{"formula": "orthorhombic La3Os4Fe4B6", "sg": "Fmm2", "xc": "SevenNet-0 (machine-learned potential)", "remark": "without LO-TO splitting", "highest phonon wavenumber at q = 0 (without LO–TO splitting) [cm-1]": 604}
{"formula": "YScTe2", "sg": "R-3m", "xc": "SevenNet-0 (machine-learned potential)", "remark": "without LO-TO splitting", "highest phonon wavenumber at q = 0 (without LO–TO splitting) [cm-1]": 201}
{"formula": "MnFe", "sg": "P4/mmm", "xc": "PBEsol", "remark": "doubtful; without LO-TO splitting", "highest phonon wavenumber at q = 0 (without LO–TO splitting) [cm-1]": 170}
{"formula": "trigonal Al4Se3S", "sg": "P3m1", "xc": "PET-OMAD-S+D3(BJ) (machine-learned potential)", "remark": "without LO-TO splitting", "highest phonon wavenumber at q = 0 (without LO–TO splitting) [cm-1]": 466}
{"formula": "cubic CsRbZrCl6", "sg": "F-43m", "xc": "PBE", "remark": "without LO-TO splitting", "highest phonon wavenumber at q = 0 (without LO–TO splitting) [cm-1]": 310}
{"formula": "AlN (aluminium nitride)", "case": "(0001) plane strained biaxially by -0.5%", "xc": "LDA", "remark": "without LO-TO splitting", "highest phonon wavenumber at q = 0 (without LO–TO splitting) [cm-1]": 737, "experimental value": "AlN (F-43m): highest zone-centre phonon = 646 cm⁻¹ (film, infrared spectroscopic ellipsometry)"}
{"formula": "tetragonal HfNbC2", "sg": "P4/mmm", "case": "(100) plane strained biaxially by -1.6%", "xc": "PET-MAD-S 1.6 (machine-learned potential)", "remark": "without LO-TO splitting", "highest phonon wavenumber at q = 0 (without LO–TO splitting) [cm-1]": 657}
{"formula": "hexagonal Ni6SnGeSi", "sg": "P-6", "xc": "MACE-MPA-0 (machine-learned potential)", "remark": "without LO-TO splitting", "highest phonon wavenumber at q = 0 (without LO–TO splitting) [cm-1]": 366}